With HSE06, we obtain for K2SrPb2Se4 (space group C2/m) a formation energy per atom of -1.1 eV per atom.

With r2SCAN, we obtain for Pb2GeSn (space group Pmm2) (at 4.5 GPa) (remark: without LO-TO splitting) a highest-frequency Γ mode without LO–TO splitting of 223 1/cm.

With PBEsol, we obtain for ScGaAl₂N₄ (space group No. 156) (uniaxial [0001] strain of +1%) (remark: without LO-TO splitting) a highest-frequency Γ mode without LO–TO splitting of 754 1/cm.

With r2SCAN, we obtain for Ca2FeO3 (space group Immm) (remark: not the ground state) an electron effective mass of 1.36 m_e.

With SevenNet-0 (machine-learned potential), we obtain for K₃NaSe₂ (space group No. 115) a bulk modulus K of 18 GPa.

With MS-B86bl, we obtain for Hf₂PdCu₃ (space group No. 99) a density of states N(E) averaged over approximately E_F ± 0.2 eV of 0.422 states/eV per atom.

With optB86b-vdW, we obtain for Ca₂N₂F (space group No. 15) (ε_biax = -1% in the (001) plane) a density of states N(E) averaged over approximately E_F ± 0.2 eV of 0.289 states/eV per atom.

Calculations on Hf₄C₂SbTe (space group No. 187) with rev-vdW-DF2 yield a formation energy per atom of -0.9 eV per atom.

Calculations on magnesium indium telluride (space group No. 121) with PET-OMat-S+D3(BJ) (machine-learned potential) yield a formation energy per atom of -0.4 eV per atom.

With HSE06, we obtain for HgMgZnS3 (space group Cm) a theoretical band gap of 2.0 eV.

Calculations on Pb₂MgSn₂S₅ (space group No. 166) (using the Pb₂CdSn₂S₅ cell parameters) with PBEsol yield a density of states N(E) averaged over approximately E_F ± 0.2 eV of 0.018 states/eV per atom.

Calculations on wurtzite ZnTe (space group P63mc) (+0.75% biaxial strain in the (10-10) plane) with HSEsol yield a theoretical minimum vertical band gap of 2.030 eV. Experimentally, ZnTe (P63mc) has a band gap of 2.3 eV (nanostructure, micro-photoluminescence of single nanowires at room temperature).